Calculated properties

FrSeO2F (space group P21/m)
functional: GGA-PBEsol
volume: 23.9 Å³ per atom

KLiMnCl6 (space group P312)
functional: r²SCAN
volume: 26.2 Å³ per atom

Ca2Pt2Sn (space group Immm)
functional: r²SCAN
volume: 22.6 Å³ per atom

Cs2CaICl3 (space group Immm)
functional: r²SCAN
volume: 41.3 Å³ per atom

Ta3WRu2 (space group Imma)
functional: GGA-PBEsol
volume: 15.8 Å³ per atom

NpPd2Ge2 (space group I4/mmm)
functional: PET-OMat-S (machine-learned potential)
volume: 18.6 Å³ per atom

InAlTe3 (space group Cmc21)
functional: MACE-MPA-0+D3(BJ) (machine-learned potential)
volume: 31.5 Å³ per atom

Sc2Se3 (space group R-3m)
functional: SevenNet-0+D3(BJ) (machine-learned potential)
volume: 22.9 Å³ per atom

ScNiSn (space group P-62m)
functional: r²SCAN
volume: 17.6 Å³ per atom
experiment: ScNiSn (Pnma): volume 18.03 Å³/atom (diffraction)

Mn2Fe (space group C2/m)
functional: MACE-MPA-0 (machine-learned potential)
volume: 10.7 Å³ per atom

Pt2PdSe6 (space group P-31m)
functional: HSE06+D3(BJ)
volume: 18.9 Å³ per atom

HfCo2P2 (space group P-3m1)
functional: GGA-PBEsol
volume: 13.5 Å³ per atom

Hg2Zn8S2Te5Se3 (space group C2)
functional: r²SCAN
volume: 26.1 Å³ per atom

RhAl2 (space group I4/mmm)
functional: GGA-PBEsol
remark: doubtful: it relaxed to a cell whose proportions differ from the given one's by over 8%
volume: 13.9 Å³ per atom

Fe3Pt6Mn2Ni (space group C2/m)
functional: r²SCAN
remark: not the ground state
volume: 14.2 Å³ per atom

CaYAl2Si2 (space group C2/m)
functional: GGA-PBEsol
volume: 20.5 Å³ per atom

ordered SnTe0.75Se0.25 (space group Pm-3m)
functional: r²SCAN
volume: 31.1 Å³ per atom

AuAsO4 (space group C2/c)
functional: HSE
volume: 16.0 Å³ per atom

Cd4FeOSe4 (space group I-4)
functional: CHGNet 0.3.0 (machine-learned potential)
volume: 25.4 Å³ per atom

GdVO4 (space group I41/a)
functional: r²SCAN
volume: 12.2 Å³ per atom
experiment: GdVO4 (I41/amd): volume 13.86 Å³/atom (293 K, diffraction)

Ni3AlTe4 (space group I-42m)
functional: PET-OMat-S (machine-learned potential)
volume: 24.9 Å³ per atom

TaIr5 (space group Cmmm)
functional: GGA-PBEsol
volume: 14.5 Å³ per atom

MgZn3SeTe3 (space group Cm)
functional: HSE
volume: 28.6 Å³ per atom

BaSr3Pd2Au (space group R3m)
functional: r²SCAN
volume: 31.2 Å³ per atom

Hf4Ti2Si3Ge (space group Amm2)
functional: SCAN+rVV10
volume: 17.0 Å³ per atom

Ta4VC4 (space group I4/m)
functional: r²SCAN
volume: 11.8 Å³ per atom

SnHg3Se4 (space group I-42m)
functional: PET-MAD-S 1.6 (machine-learned potential)
volume: 31.8 Å³ per atom

Ti6V6Cr2Cu (space group Fmmm)
functional: GGA-PBEsol
volume: 13.9 Å³ per atom

Cs3KNa4Se2Te2 (space group I4mm)
functional: GGA-PBEsol
volume: 34.8 Å³ per atom

SrIrCoB2 (space group I-4m2)
functional: r²SCAN
volume: 15.1 Å³ per atom

Ag2GeSeTe2 (space group Cmc21)
functional: GGA-PBEsol
volume: 28.3 Å³ per atom

ZnCd4S2Te3 (space group Cm)
functional: PET-OMat-S (machine-learned potential)
volume: 30.4 Å³ per atom